Formula, Space group, System, Method, Remark, Result, lab value
trigonal WMoSi2C4, P3m1, -, PET-OMAD-S (machine-learned potential), -, bulk modulus K 227 GPa, -
monoclinic Cd4P6ICl, C2, ε_biax = -0.8% in the (010) plane, r2SCAN, -, electron effective mass m* 0.32 mₑ, -
tetragonal MgAs2O6, P42/mnm, -, SCAN, -, calculated energy gap 1.14 eV, -
chalcopyrite CuInSe2, I-42d, ε_biax = +3% in the (001) plane, PBEsol, -, average volume per atom 24.6 A^3/atom, unstrained CuInSe2 (I-42d): volume = 24.29 Å³/atom (diffraction)
rhombohedral Cu3TeS3Cl, R3m, "-2.4% (10-10) biaxial strain, out-of-plane dimension fixed", PW91, -, calculated energy gap 0.76 eV, -
hexagonal VB2, -, +1.6% uniaxial deformation along [1-100], PBEsol, -, "near-Fermi-level density of states (DOS, window half-width ≈ 0.2 eV) 0.394 states/eV per atom; mean Fermi speed 5.021 10⁵ m/s; E(ε) − E(0) 3.873 meV atom⁻¹; axial stress under uniaxial loading (tensile positive) 10.05 GPa", -
tetragonal Sc2TaVO8, I-4, ε_biax = -1% in the (001) plane, r2SCAN, -, strain along the (001) plane normal 0.778 %, -
Al2PAs, R3m, at 2 GPa, PBE, -, average volume per atom 21.6 A^3/atom, -
Mg2ZnO3, P-3m1, -, HSE06, -, "calculated direct gap Eg,dir 5.059 eV", -
InGaSe2, -, "sheet, +1.5% biaxial strain in its plane", PBE, doubtful, VBM depth below vacuum 5.89 eV, -
cubic TaMnCoAl, F-43m, -, r2SCAN, doubtful: it includes the strain energy of another functional's geometry, enthalpy of formation -0.33 eV atom⁻¹, -
K3Sb2Cl9, P321, -1.5% biaxial strain in the (0001) plane, optB88-vdW, -, electron effective mass m* 0.97 mₑ, -
hexagonal ordered In0.5Ga0.5O, P-6m2, -, LDA, doubtful, "near-Fermi-level density of states (DOS, window half-width ≈ 0.2 eV) 0.094 states/eV per atom", -
orthorhombic ordered W0.75Mo0.25Se2, Pmm2, -1.5% uniaxial deformation along [010], PBE+D3(BJ), -, distance from tungsten to the furthest atom in its first coordination sphere 2.535 Å; mean strain normal to the load axis 0.097 %, -
cubic Hf4C3N, Pm-3m, -, MACE-MPA-0 (machine-learned potential), -, G_Hill 216.2 GPa; modulus of elasticity (Hill average) 524.4 GPa; second-order elastic constant C11 609.8 GPa; second-order elastic constant C12 151.7 GPa; second-order elastic constant C44 207.9 GPa; Poisson's ratio (Voigt–Reuss–Hill average) 0.213, -
CdZnS2, P3m1, -, SCAN, -, "calculated direct gap Eg,dir 1.827 eV", -
tetragonal CrNbC2, P4/mmm, -, PBE, -, enthalpy of formation -0.19 eV atom⁻¹, -
HfZrS2Se2, -, "2D slab, biaxially strained in plane by +2%", optB86b-vdW, -, "calculated direct gap Eg,dir 0.952 eV", -
HfZr2SiO8, I-4, -, PBE, -, electron effective mass m* 2.99 mₑ, -
monoclinic HfS3, P21/m, -, r2SCAN+D3(BJ), -, lattice constant a 5.087 Å; b lattice parameter 3.584 Å; unit-cell parameter c 8.950 Å; ρ 5.636 g/cm3; average nearest-neighbor distance 2.321 Å; angle between the a and c axes of the conventional cell 97.32 degrees, "a = 5.092, b = 3.595, c = 8.967 Å (diffraction, on the paper's own axes), density = 5.7 g/cm³"
tetragonal In2GaAlSb4, P-4m2, ε_biax = +1.2% in the (001) plane, MACE-MPA-0 (machine-learned potential), -, E(ε) − E(0) 1.566 meV atom⁻¹; mean in-plane stress σ∥ (positive = tensile) 0.631 GPa, -
trigonal CrFeP2, P-3m1, -, MACE-MPA-0 (machine-learned potential), without LO-TO splitting, ω_max(Γ) 339 1/cm, -
trigonal MnZn4S5, P3m1, "-2.4% (11-20) biaxial strain, out-of-plane dimension fixed", PBE, -, average nearest-neighbor distance 2.325 Å; distance from manganese to the closest atom in its first coordination shell 2.360 Å; distance from manganese to the furthest atom in its first coordination sphere 2.371 Å, -
orthorhombic Fe2CTe, Pmc21, -, PBEsol, -, lattice constant a 3.037 Å; b lattice parameter 6.411 Å; unit-cell parameter c 5.026 Å; ρ 8.530 g/cm3; average nearest-neighbor distance 2.029 Å, -
monoclinic KFe2O3, C2/m, -, PBE+U, -, enthalpy of formation -1.57 eV atom⁻¹, -
open-framework Si (Si24), -, -, GW (G₀W₀@PBE), -, calculated energy gap 1.03 eV, "band gap = 1.3 eV (Si24, orthorhombic, direct, approximate value)"
orthorhombic Ge2HfTiO6, Pmm2, -, RPBE, -, electron effective mass m* 0.46 mₑ, -
rhombohedral In2Ga5P7, R3m, -, PBEsol, -, electron effective mass m* 0.10 mₑ, -
orthorhombic Ti4CN3, Pmmm, ε_biax = -2% in the (010) plane, LDA, -, "near-Fermi-level density of states (DOS, window half-width ≈ 0.2 eV) 0.365 states/eV per atom; E(ε) − E(0) 17.61 meV atom⁻¹; mean in-plane stress σ∥ (positive = tensile) -15.63 GPa", -
tetragonal TiVO4, I-4m2, starting structure Pmn2_1, r2SCAN, -, average volume per atom 11.0 A^3/atom, -
orthorhombic CsPbSnI5, Fmmm, +1% uniaxial deformation along [010], PET-OMAD-S (machine-learned potential), -, E(ε) − E(0) 0.366 meV atom⁻¹; axial stress under uniaxial loading (tensile positive) 0.299 GPa, -
monoclinic HfGe2TiO8, C2/m, ε_biax = +2% in the (010) plane, GLLB-SC, -, electron effective mass m* 0.56 mₑ, -